Computed values

Within r2SCAN+rVV10, yttrium bismuth oxide (Y3BiO6) [Ibca] is found to have a calculated lowest direct bandgap of 3.26 eV.
Within HSE06, In4C4PH12ClF12 [F-43m] is found to have a calculated lowest direct bandgap of 0.57 eV and a calculated band gap including spin-orbit coupling of 0.46 eV.
Within HSE06, iron tungsten nitride (FeWN2) [P6_3/mmc] is found to have a calculated lowest direct bandgap of 1.50 eV.
Mg3SnP2Se2 [Pmc21] was studied in r2SCAN, where its calculated lowest direct bandgap equals 1.39 eV.
BN [P63mc] was studied in HSE06, where its calculated lowest direct bandgap equals 8.31 eV. As measured, BN (hexagonal (h-BN), P63/mmc) has a smallest direct gap of 6.45 eV (film, doped, 300 K, photocurrent excitation spectroscopy).
Within HSE06, Rb3S2Se [P-62m] is found to have a calculated lowest direct bandgap of 2.36 eV and a calculated band gap including spin-orbit coupling of 2.02 eV.
Within r2SCAN+rVV10, ruthenium oxide (RuO4) [I-43m] is found to have a calculated lowest direct bandgap of 2.36 eV.
lithium yttrium zirconium nitride (LiYZr2N4) [R-3m] was studied in HSE06, where its calculated lowest direct bandgap equals 3.02 eV and its calculated band gap including spin-orbit coupling equals 2.32 eV.
Within HSE06, orthoferrite FeO3Y is found to have a calculated lowest direct bandgap of 3.65 eV, a theoretical density of 5.72 g/cm3 and a decomposition energy (negative if stable) of 8 meV per atom. Measurements on it find a band gap of 2.6 eV and a density of 5.667 g/cm³ (perovskite, from unit-cell volume).
Pr2B4O8ICl [P-1] was studied in HSE06 (remark: 4f levels left out), where its calculated lowest direct bandgap equals 3.88 eV.
Within r2SCAN+U, rubidium copper cobalt oxide (RbCuCoO2) [Pbcn] is found to have a calculated lowest direct bandgap of 1.48 eV.
Within HSE06, rock-salt LaP [Fm-3m] is found to have a calculated lowest direct bandgap of 0.50 eV and a theoretical density of 5.09 g/cm3. As measured, LaP (Fm-3m) has a density of 5.18 g/cm³ (cubic).
C12H8N4S2 [P21/c] was studied in HSE06+D3, where its calculated lowest direct bandgap equals 1.47 eV and its theoretical density equals 1.61 g/cm3.
GeInO6Sb [P312] was studied in HSE06, where its calculated lowest direct bandgap equals 3.66 eV.
luzonite-type Ga0.75Al0.25As was studied in HSE06, where its calculated lowest direct bandgap equals 1.66 eV. When Ga0.75Al0.25As (alloy, F-43m) is measured, the band gap is 1.81 eV (film, 300 K, direct, reflectivity).
CoAuS2 [R-3m] was studied in HSE06, where its calculated lowest direct bandgap equals 2.70 eV.
Within r2SCAN+U, zirconium titanium oxide (ZrTiO3) [Pca2_1] is found to have a calculated lowest direct bandgap of 0.78 eV.
B2Ni5O10Zr [Pmc2_1] was studied in HSE06, where its calculated lowest direct bandgap equals 3.11 eV, its theoretical density equals 5.28 g/cm3 and its decomposition energy (negative if stable) equals 48 meV per atom.
Within HSE06, BaCsF22H6NSi2 [P1] is found to have a calculated lowest direct bandgap of 6.92 eV.
manganese scandium nitride (MnScN2) [I4_1/amd] was studied in HSE06, where its calculated lowest direct bandgap equals 2.02 eV and its theoretical density equals 5.03 g/cm3.
Within r2SCAN+rVV10, iron hafnium selenide (Fe2HfSe4) [P-1] is found to have a calculated lowest direct bandgap of 0.47 eV.
Within HSE06, LiNOZr [Cmcm] is found to have a calculated lowest direct bandgap of 3.46 eV and a calculated band gap including spin-orbit coupling of 3.12 eV.
calcium vanadium oxide (Ca2VO4) [Pbca] was studied in r2SCAN+U, where its calculated lowest direct bandgap equals 1.12 eV.
Within HSE06, AlF7Se [Cc] is found to have a calculated lowest direct bandgap of 7.28 eV and a calculated band gap including spin-orbit coupling of 7.24 eV.